First-principles data

We ran PBE on 4H-Cu (P63/mmc) and found that its volume is 12.0 Å3/atom. Experiment gives Cu (Fm-3m) a volume of 11.83 Å³/atom (diffraction). When Ti$_{2}$SrPbO$_{6}$ (Fm-3m, no. 225) (uniaxially strained by -2% along [001]) is calculated with PBEsol, the volume is 11.9 Å3/atom. We ran PBE on Pt$_{2}$YSb$_{2}$ (I4/mmm, no. 139) and found that its volume is 23.2 Å3/atom. When NbYO$_{4}$ (P2$_{1}$, no. 4) is calculated with SevenNet-0 (machine-learned potential), the volume is 12.5 Å3/atom. In experiments on NbYO4 (C2/c), the volume is 12.22 Å³/atom (diffraction). When S (Pbam, no. 55) (under 4.5 GPa) is calculated with PET-OMat-S (machine-learned potential), the volume is 18.7 Å3/atom. Measurements on S (Fddd) at ambient pressure find a volume of 25.78 Å³/atom (diffraction). When Al$_{2}$Sc$_{3}$YN$_{6}$ (Cm, no. 8) is calculated with PET-OMAD-S (machine-learned potential), the volume is 11.1 Å3/atom. When simple cubic Bi (Pm-3m) is calculated with PBE, the volume is 35.2 Å3/atom. When Bi (R-3m) is measured, the volume is 34.99 Å³/atom (4 K, diffraction). We ran non-SCC DFTB (tight binding) on lonsdaleite (C) (P63/mmc) (-1.5% biaxial strain in the (10-10) plane) and found that its volume is 5.5 Å3/atom. In the lab, unstrained C (P63/mmc) shows a volume of 5.56 Å³/atom (diffraction).